We ran DFT (PBEsol) on monoclinic CuFeHf$_4$P$_2$ (space group Pm, No. 6) (uniaxial strain ∥ [001]: +2%) and found that its volume per atom is 16.1 Å^3/atom.
We ran SevenNet-0 (machine-learned potential) on hexagonal Al$_2$Ir$_3$Sr (space group P6/mmm, No. 191) and found that its volume per atom is 18.2 Å^3/atom.
We ran r²SCAN+D3(BJ) on triclinic C$_5$H$_3$ClN$_2$O$_2$ (space group P1, No. 1) (at 2 GPa) and found that its volume per atom is 10.1 Å^3/atom. Measurements on C5H3ClN2O2 (P1) at ambient pressure find a volume of 11.50 Å³/atom (100 K, diffraction).
We ran DFT (PBEsol) on monoclinic InBi$_2$S$_4$I (space group C2/m, No. 12) (-1.5% equibiaxial strain in (001)) and found that its volume per atom is 26.1 Å^3/atom.
When Mo2NiCuAl4 (space group Amm2) is calculated with DFT (r2SCAN), the volume per atom is 13.7 Å^3/atom.
We ran SevenNet-0 (machine-learned potential) on tetragonal Al$_4$Ni$_3$Ru$_2$Nb (space group P4mm, No. 99) and found that its volume per atom is 13.3 Å^3/atom.
When trigonal GaSnAgF$_6$ (space group P3, No. 143) is calculated with r²SCAN+rVV10, the volume per atom is 13.0 Å^3/atom.
We ran DFT (r2SCAN) on orthorhombic ZnCd$_2$SSe$_2$ (space group Cmc2$_1$, No. 36) (uniaxial strain ∥ [100]: -1.2%) and found that its volume per atom is 25.3 Å^3/atom.
We ran SCAN on orthorhombic Ag$_2$PbGeO$_4$ (space group I222, No. 23) and found that its volume per atom is 14.7 Å^3/atom.
We ran DFT (PBEsol) on orthorhombic SnCdCu$_2$O$_4$ (space group Imm2, No. 44) (remark: not the ground state; doubtful) and found that its volume per atom is 15.4 Å^3/atom.
When Sr2PtGe (space group R3m) is calculated with DFT (r2SCAN), the volume per atom is 34.2 Å^3/atom.
We ran DFT (r2SCAN) on Mg2WMo (space group P4mm) and found that its volume per atom is 18.3 Å^3/atom.
We ran DFT (r2SCAN) on tetragonal CuSr$_2$O$_2$Cl$_2$ (space group I4/mmm, No. 139) and found that its volume per atom is 17.7 Å^3/atom. When it is measured, the volume is 17.63 Å³/atom (diffraction).
We ran PET-OMAD-S (machine-learned potential) on monoclinic BaC$_2$ (space group C2/m, No. 12) and found that its volume per atom is 22.8 Å^3/atom.
When tetragonal Al$_4$Ga$_2$P$_3$Sb$_3$ (space group P-4m2, No. 115) (-3.6% equibiaxial strain in (001)) is calculated with hybrid DFT (HSE06), the volume per atom is 23.5 Å^3/atom.
When monoclinic C$_4$H$_3$As$_3$ (space group Pc, No. 7) is calculated with rVV10, the volume per atom is 16.3 Å^3/atom.